DFT results

- Ba2IrZnO6 [Fm-3m], -2% biaxial strain in the (001) plane: PET-OMat-S (machine-learned potential) (remark: not the ground state) volume 13.6 Å³ per atom
- monoclinic ZrLiNaSe₃ [C2/m], +0.8% (001) biaxial strain: PET-MAD-S 1.6 (machine-learned potential) volume 22.6 Å³ per atom
- orthorhombic In₂ScYN₄ [Cmmm]: PBEsol volume 12.7 Å³ per atom
- CuPt-ordered Ga2PAs [R3m], +1% biaxial strain in the (0001) plane: r²SCAN volume 21.8 Å³ per atom
- orthorhombic GaSc₂YN₄ [Pmm2]: HSE06 volume 14.4 Å³ per atom
- AlTi₂N MAX phase, -0.5% (0001) biaxial strain: optB86b-vdW volume 13.0 Å³ per atom
- tetragonal Au₂AgSb₂Sn [P4̄m2]: HSE06 volume 24.3 Å³ per atom
- CaF2-type NiSi₂, +3% strain applied along the [110] axis: MACE-MPA-0 (machine-learned potential) volume 13.6 Å³ per atom [lab value: unstrained NiSi2 (Fm-3m): volume 13.17 Å³/atom (diffraction)]
- tetragonal SnCaS₂ [P4/mmm]: r²SCAN (remark: doubtful: the k-mesh, or the interpolation on it, may be too coarse) volume 23.9 Å³ per atom
- Ca2MgS3 [Cc]: MACE-MPA-0 (machine-learned potential) volume 28.5 Å³ per atom
- MgCu2SiSe4 [I-42m]: PBEsol+D3(BJ)-ATM volume 21.0 Å³ per atom [lab value: MgCu2SiSe4 (Pmn21): volume 21.98 Å³/atom (293 K, diffraction)]
- tetragonal Ir₂FeCr [I4̄m2]: PBEsol (remark: doubtful) volume 12.5 Å³ per atom
- In4PSb3 [R3m], -3% biaxial strain in the (0001) plane: PET-OMAD-S (machine-learned potential) volume 30.9 Å³ per atom
- rhombohedral HgPbSe₂ [R3m]: r2SCAN+rVV10 volume 32.4 Å³ per atom
- tetragonal V₄Ta₂ZrHfGe₄ [I4mm]: SCAN+rVV10 volume 15.5 Å³ per atom
- BaPdSi2 [R-3m]: PBEsol volume 21.9 Å³ per atom